1. V3Pd6Ni6Al [P-6m2]: GGA-PBE largest spin moment on one atom 0.710 μB
2. Fe₃GaO₆ [R3, #146], +1% equibiaxial strain in (0001), other strain components zero: GGA-PBEsol largest spin moment on one atom 4.004 μB
3. Na3AgMnO3 [Cc]: r²SCAN largest spin moment on one atom 4.260 μB
4. Li₃Ag₂CrF₈ [R3̄m, #166]: r²SCAN largest spin moment on one atom 2.880 μB
5. MnSe [R-3m], +1.5% biaxial strain in the (0001) plane, other dimensions held: AM05+U largest spin moment on one atom 4.487 μB
6. CsYCr₂O₆ [P4/mmm, #123]: HSE largest spin moment on one atom 1.875 μB
7. Na₂Ni₂Ge₂O₇ [Ama2, #40]: PBE+U largest spin moment on one atom 1.800 μB
8. ScBiFe₂O₆ [R3, #146]: revTPSS largest spin moment on one atom 3.802 μB
9. MnHg₂S₃ [I4̄m2, #119], +1% equibiaxial strain in (100): GGA-PBEsol largest spin moment on one atom 3.808 μB, energy relative to the unstrained cell 1.178 meV/atom, mean in-plane stress, positive in tension 0.818 GPa
10. K₃Mn₂NiF₉ [P6₃/mmc, #194]: r²SCAN largest spin moment on one atom 4.570 μB
11. EuCd₂PSb [P3m1, #156]: GGA-PBEsol largest spin moment on one atom 6.582 μB
12. CeAgCuGe₂ [I4̄m2, #119], +0.5% equibiaxial strain in (001): GGA-PBEsol largest spin moment on one atom 0.719 μB
13. Rb₂KFeF₆ [Fm3̄m, #225]: revPBE largest spin moment on one atom 4.152 μB
14. Y₃VO₇ [C222₁, #20]: r²SCAN largest spin moment on one atom 0.000 μB
15. BeCo₂O₃ [Imm2, #44], -3% equibiaxial strain in (001), other strain components zero: AM05 largest spin moment on one atom 2.033 μB
16. Li₂NiW₂O₈ [P1̄, #2]: GGA-PBE largest spin moment on one atom 1.636 μB [observed: ordered moment 1.8 μB (triclinic, for Ni, 1.5 K, neutron powder diffraction)]
17. Sr2NiMoO6 [I4/m], +2% uniaxial strain along [100]: r²SCAN largest spin moment on one atom 1.673 μB [observed: unstrained Sr2NiMoO6 (I4/m): ordered moment 1.92 μB (for Ni, 2 K, neutron powder diffraction)]
18. Ni₅Ga₃Ge₂ [Cmcm, #63]: GGA-PBE largest spin moment on one atom 0.000 μB
19. EuSrTi₂O₆ [I4̄2m, #121], +2% equibiaxial strain in (100): GGA-PBEsol largest spin moment on one atom 6.433 μB, energy relative to the unstrained cell 9.903 meV/atom, mean in-plane stress, positive in tension 6.870 GPa
20. FeIrP [Amm2, #38], -3% equibiaxial strain in (001): GGA-PBE largest spin moment on one atom 2.367 μB, energy relative to the unstrained cell 17.49 meV/atom, mean in-plane stress, positive in tension -7.300 GPa
21. CaMn₂Sb₂ [P3̄m1, #164], under 6 GPa pressure: DFT-LDA largest spin moment on one atom 3.505 μB [observed: CaMn2Sb2 (P-3m1) at ambient pressure: ordered moment 3.4 μB (for Mn, neutron diffraction)]
22. MgCoTi₂O₆ [R3, #146], +3.6% uniaxial deformation along [11̄00]: RPBE largest spin moment on one atom 2.586 μB
23. Cr₃Ni₃B₂ [P2₁, #4]: GGA-PBE largest spin moment on one atom 1.580 μB
24. Na₂SnCr₃O₈ [P6₃mc, #186]: r²SCAN largest spin moment on one atom 2.700 μB
25. RbNiBr₃ [P6₃/mmc, #194]: GGA-PBE largest spin moment on one atom 1.386 μB
26. MgCr₂O₄ [Cmc2₁, #36]: vdW-DF-C09 largest spin moment on one atom 2.596 μB [observed: MgCr2O4 (phase not stated): ordered moment 2.63 μB (for Cr, 4.2 K)]
27. RbCrOF3 [Pbam]: PBE+U largest spin moment on one atom 2.170 μB
28. Hg₂MnAs₂O₉ [I4cm, #108]: r²SCAN largest spin moment on one atom 2.550 μB
29. PrBiTe₂Cl₂ [P4mm, #99]: r²SCAN largest spin moment on one atom 1.886 μB
30. Mn2OS [P-4m2]: RPBE largest spin moment on one atom 3.987 μB
31. spinel CdCr₂S₄: RPBE largest spin moment on one atom 2.770 μB [observed: ordered moment 3 μB (normal cubic spinel, single crystal, for Cr, 2 K, SQUID magnetometry)]
32. Mn [Im3̄m, #229]: r²SCAN (remark: not the ground state) largest spin moment on one atom 1.117 μB [observed: Mn (I-43m): ordered moment 0.2 μB (for Mn)]